DFT results

formula  space group  case  functional  remark  calculated band gap Eg [eV]  experiment
beta-tellurium(VI) oxide  -  +4.5% shear strain between [1-100] and [11-20]  TPSSh  -  2.43  unstrained TeO3 (R-3c): band gap 3.1 eV (reanalysis of a published diffuse reflectance spectrum)
Ge4STe3  R3m  -0.5% biaxial strain in the (0001) plane  DFT-HSE06  -  0.43  -
Y2S3  Fddd  on the lattice of Sc2S3  TASK  -  2.00  unstrained Y2S3 (monoclinic, P21/m): band gap 2.58 eV
Mn4CoPtNi4  P4/m  -  DFT-HSE06  not the ground state  0.00  -
Hg4CdSe4Te  Imm2  on the lattice of Hg4ZnSe4Te  HSEsol  -  0.00  -
HgIn4As4Se  R3m  -  DFT-HSE06  -  0.28  -
HfV2SiC4  P3m1  at 8 GPa  DFT-HSE06  -  0.00  -
Fe3Pd  Immm  -  DFT (LDA)  -  0.00  -